Simulation summary

GeSi5 in Imm2, [001] axis strained by +3%, remaining dimensions unchanged
functional: PBEsol
average distance from each atom to its closest neighbor: 2.380 angstrom
smallest first-neighbour distance of germanium: 2.413 angstrom
longest Ge–neighbour distance in the first coordination sphere: 2.425 angstrom

Hf2Zr2P in P-3m1
functional: r2SCAN
atomic volume: 21.6 A^3/atom

Ag in Fm-3m
functional: LDA
atomic volume: 16.1 A^3/atom
experiment: volume 17.05 Å³/atom (293 K, diffraction)

In2Ga3P3Bi2 in R3m
functional: PBEsol
formation energy: -0.05 eV/atom

ZrTe in P-6m2
functional: OFR2
atomic volume: 23.7 A^3/atom
experiment: volume 23.68 Å³/atom (diffraction)

ordered Ga0.5Al0.5As in C2/m
functional: r2SCAN
formation energy: -0.32 eV/atom

Tl2Pb2S3 in C2/m, (001) in-plane biaxial strain of +2%, no out-of-plane cell relaxation
functional: HSE06
computed band gap Eg: 0.90 eV

ordered RbIn0.5Ga0.5H2 in Amm2
functional: r2SCAN
formation energy: -0.27 eV/atom